First-principles data

monoclinic YBiO₄ (space group P2/c); r²SCANh; formation energy: -2.2 eV per atom
Nb2Co21B6 (space group Fm-3m); revTPSS; formation energy: -0.3 eV per atom
cubic PdAsSe (space group P2₁3); r²SCAN+rVV10; formation energy: -0.4 eV per atom
monoclinic Sr₂B₂O₅ (strontium pyroborate) (space group P2₁/c); r²SCANh; formation energy: -3.0 eV per atom
monoclinic Pd₄AuBi (space group C2/m); DFT (LDA); formation energy: -0.2 eV per atom
Ba3Ru2O9 (space group R-3c); DFT (r2SCAN); formation energy: -2.0 eV per atom
trigonal Mg₂MnF₆ (space group P3̄1m); DFT (r2SCAN); formation energy: -3.5 eV per atom
HfSnO4 (space group P2/c); r²SCAN+rVV10; formation energy: -2.9 eV per atom
triclinic SrMgNi(PO₄)₂ (space group P1̄); r²SCAN+U; formation energy: -2.7 eV per atom
monoclinic Ca₂GaGeN (space group P2₁/m); DFT (r2SCAN); formation energy: -0.8 eV per atom
tetragonal Li₂MgF₄ (space group P4₁22); r²SCAN+rVV10; formation energy: -3.5 eV per atom
LaYAu2 (space group Amm2); DFT (r2SCAN); formation energy: -0.9 eV per atom
orthorhombic ScTi₂N (space group Cmmm); r²SCAN+rVV10; formation energy: -1.1 eV per atom
hexagonal Ti₄SnC₃ (space group P6₃/mmc); DFT (r2SCAN); formation energy: -0.9 eV per atom
spiroffite-type Co₂Te₃O₈; r²SCAN+U+rVV10; formation energy: -1.2 eV per atom; vs observed: formation enthalpy -1514 kJ/mol (powder, 298.15 K, acid-solution calorimetry in 5 N HCl)
Cu2CdGeTe4 (space group I-42m); hybrid DFT (HSE06); formation energy: -0.3 eV per atom
cubic InGa₃Sb₄ (space group P4̄3m); r²SCAN+rVV10; formation energy: -0.2 eV per atom
C11b TaNi₂; DFT (r2SCAN); formation energy: -0.3 eV per atom
hexagonal TaW₂ (space group P6₃/mmc); DFT (r2SCAN); formation energy: 0.1 eV per atom
orthorhombic Mg₂CdSeS₂ (space group Cmc2₁); r²SCAN+rVV10; formation energy: -1.3 eV per atom
orthorhombic Y₃IrO₇ (space group Cmcm); DFT (r2SCAN); formation energy: -2.9 eV per atom
trigonal Gd₂O₂Se (gadolinium oxyselenide) (space group P3̄m1); DFT (r2SCAN); formation energy: -3.3 eV per atom
monoclinic PbZrO₄ (space group P2/c); DFT (r2SCAN); formation energy: -2.3 eV per atom
rhombohedral Ti₂CF (space group R3̄m); DFT (r2SCAN); formation energy: -1.6 eV per atom
K2NiF4-type Sr₂MnO₄; r²SCAN+U; formation energy: -2.7 eV per atom
hexagonal Zr₂Ni₁₂P₇ (space group P6̄); DFT (r2SCAN); formation energy: -0.8 eV per atom
trigonal Ca₂NbN₂ (space group P3̄m1); r²SCAN+rVV10; formation energy: -1.1 eV per atom
trigonal Y₂CH (space group P3m1); DFT (r2SCAN); formation energy: -0.5 eV per atom
trigonal CdIn₂Se₄ (cadmium indium selenide) (space group P3̄m1); HSE06+D3; formation energy: -0.6 eV per atom
schafarzikite-type NiSb₂O₄; r²SCAN+U+rVV10; formation energy: -1.4 eV per atom
monoclinic BaRhBi (space group C2/m); DFT (r2SCAN); formation energy: -0.7 eV per atom
orthorhombic TaW (space group Cmmm); r²SCAN+rVV10; formation energy: -0.1 eV per atom